crystal & symmetry & case & method & remark & result & experiment \\
\hline
Pb5S4Se & I-4m2 & - & PET-OMat-S (machine-learned potential) & without LO-TO splitting & highest Γ-point phonon frequency 219 cm^-1 & - \\
HfSTe & - & 2D sheet & r2SCAN+D3(BJ)-ATM & - & EA 4.6 eV & - \\
rock-salt SnSb & Fm-3m & +1% axial strain in the [111] direction & PBE & doubtful & axial stress under uniaxial loading (tensile positive) 0.196 GPa & - \\
AgCu2In & F-43m & - & revPBE & - & mean density of states in a window of roughly ±0.2 eV centred on EF 0.266 states/eV per atom; Fermi velocity averaged over the Fermi surface 12.86 10⁵ m/s & - \\
Bi2Se3 & Immm & - & LDA & doubtful: it includes the strain energy of another functional's geometry & ΔE (vs. R-3m phase) 220.4 meV/atom & - \\
Ga3N2P & P63mc & at 3 gigapascals & MACE-MPA-0 (machine-learned potential) & - & atomic volume 14 A^3/atom & - \\
Pt4GeSi3 & Pm & +0.5% biaxial strain in the (010) plane & PET-OMat-S (machine-learned potential) & - & atomic volume 16 A^3/atom & - \\
HfPtSi & Pnma & - & SevenNet-l3i5 (machine-learned potential) & - & atomic volume 16 A^3/atom & volume 15.91 Å³/atom (diffraction) \\
TaSi5C6 & P3m1 & - & PET-OMat-S (machine-learned potential) & - & lowest zone-centre optic mode frequency (negative when imaginary) 72.71 cm^-1 & - \\
TiPbSr2O6 & P4/mmm & - & PBEsol & - & lowest zone-centre optic mode frequency (negative when imaginary) -229.6 cm^-1 & - \\
Ca2ZrPbO6 & P4/mmm & - & LDA & - & Debye temperature from elastic constants 488.9 K & - \\
Ti3ZrO8 & P-4m2 & at 4 gigapascals & PBE & - & atomic volume 12 A^3/atom & - \\
MoS2 & - & 2D sheet, same cell size and shape as MoSe2 & HSE06 & - & calculated band gap 1.4 eV & - \\
rutile-type RuO2 & - & - & r2SCAN & - & lowest zone-centre optic mode frequency (negative when imaginary) 182.2 cm^-1 & - \\
Sc2GaAlO6 & P-6m2 & - & PBEsol & - & lowest zone-centre optic mode frequency (negative when imaginary) 125.4 cm^-1; ε∞ (isotropic average) 4.297; mean long-wavelength refractive index 2.073; optical birefringence (extraordinary minus ordinary) -0.066 & - \\
Sn4Cu3Au & P-3m1 & +2.4% [11-20]/[1-100] shear strain & PET-MAD-S 1.6 (machine-learned potential) & - & E(ε) − E(0) 0.631 meV/atom; tangential stress 0.425 GPa & - \\